crystal & symmetry & case & theory & remark & result & experiment \\
\hline
ordered Ba$_{0.75}$Ca$_{0.25}$ & #225 & - & rMS-RPBEl & - & mean atomic volume 61.7 A^3/atom & - \\
YGeTe & #129 & - & PET-MAD-S 1.6 (machine-learned potential) & - & formation energy -1.06 eV atom⁻¹ & - \\
α-Ti & P63/mmc & -1% uniaxial strain along [0001] & DFT (r2SCAN) & - & electronic density of states near the Fermi level (within about 0.2 eV) 0.927 states/eV per atom; mean Fermi speed 3.148 10⁵ m/s; direction-averaged Drude plasma frequency 3.981 eV; ω$_p$ (basal plane) 3.953 eV; Drude ħω_p (c-axis component) 4.036 eV; directionally averaged resistivity–mean free path product 11.81 10⁻¹⁶ Ω m² & unstrained Ti (P63/mmc): plasma energy = 2.52 eV (Drude fit by eye to infrared optical constants) \\
WTaS$_2$Se$_2$ & #156 & ε$_{biax}$ = +2% in the (0001) plane & LAK & - & electronic density of states near the Fermi level (within about 0.2 eV) 0.420 states/eV per atom & - \\
Rb2ZrBr5I & I4mm & - & TASK & doubtful & harmonic average of the effective mass of holes over crystal directions 1.188 m₀ & - \\
SiGe & P-6m2 & - & DFT (LDA) & - & formation energy 0.03 eV atom⁻¹ & - \\
Al$_2$Au$_2$SSe$_3$ & #5 & - & DFT (r2SCAN) & - & mean atomic volume 23.6 A^3/atom & - \\
2H-VSe2 & P63/mmc & - & rVV10 & - & electronic density of states near the Fermi level (within about 0.2 eV) 0.292 states/eV per atom; spin polarization near the Fermi level -46.42 %; maximum site-projected spin moment 0.937 μ_B & - \\
Al$_3$Cu$_3$NbTa & #99 & - & DFT (PBEsol) & - & mean atomic volume 14.5 A^3/atom & - \\
ZrYPSe & #160 & - & DFT (PBEsol) & - & softest optical mode frequency at q = 0 (negative if unstable) 151.3 cm^-1; e-ph resistivity at 300 K (I ∥ ab) 37.89 μΩ·cm; phonon-induced electrical resistivity in the c direction at 300 K 102.5 μΩ·cm; electron-phonon coupling parameter 0.274; 300 K electron mean free path 8.715 nm & - \\
HfSnO4 & C2/c & +0.75% biaxial strain in the (100) plane & r2SCAN+SOC & - & mean atomic volume 11.4 A^3/atom & - \\
Pb$_3$SeTe$_2$ & #71 & ε$_{biax}$ = +2% in the (001) plane & hybrid DFT (HSE06) & - & calculated VBM–CBM gap 0.89 eV & - \\
La$_2$Sr$_2$O$_2$Te$_3$ & #12 & - & DFT (PBEsol) & without LO-TO splitting & highest phonon wavenumber at q = 0 (without LO–TO splitting) 527 cm^-1 & - \\
TaCu$_3$S$_3$Te & #160 & under +2.25% shear between [0001] and [1$\bar{1}$00] & PET-MAD-S 1.6 (machine-learned potential) & - & energy difference ΔE with respect to the unstrained lattice 1.067 meV/atom; shear stress τ 0.700 GPa & - \\
fluorite-type BaF$_2$ & - & initial space group C2/m & DFT (r2SCAN) & - & formation energy -4.21 eV atom⁻¹ & formation enthalpy = -286.9 kcal/mol (single crystal, 298 K) \\
Ti$_2$Te & #139 & - & DFT (r2SCAN) & - & lattice parameter a 3.536 angstrom; c-axis length 8.755 angstrom; mass per unit volume 6.776 g/cm3; average nearest-neighbor distance ⟨d$_{NN}$⟩ 2.889 angstrom & - \\
Ag$_4$Ti$_3$ & #139 & - & hybrid DFT (HSE06) & - & formation energy 0.03 eV atom⁻¹ & - \\
CdMgSeS & #1 & - & PET-MAD-S 1.6 (machine-learned potential) & - & mean atomic volume 25.0 A^3/atom & - \\
AlAgCl$_4$ & #82 & - & DFT (r2SCAN) & - & softest optical mode frequency at q = 0 (negative if unstable) 33.04 cm^-1 & - \\
Ta4CoSi & I422 & -0.8% uniaxial strain along [110] & SG4 & - & mean atomic volume 15.5 A^3/atom & - \\
InRh$_4$TiMg$_2$ & #123 & - & DFT (r2SCAN) & - & mean atomic volume 15.0 A^3/atom & - \\
HfNa$_2$Li$_2$Te$_4$ & #21 & - & hybrid DFT (HSE06) & - & calculated lowest direct bandgap 3.538 eV & - \\
AuAgTa$_2$Zr$_2$ & #99 & - & DFT (PBEsol) & - & electronic density of states near the Fermi level (within about 0.4 eV) 0.827 states/eV per atom; highest phonon frequency at q = 0 for the cell used in the calculation 199.8 cm^-1; excess enthalpy over a mechanical mixture of P4/nmm ZrTaAg and P4/nmm ZrTaAu -3.289 meV/atom & - \\
ordered Al$_{0.2}$Ga$_{0.8}$N & #87 & - & DFT (r2SCAN) & - & mean atomic volume 9.2 A^3/atom & - \\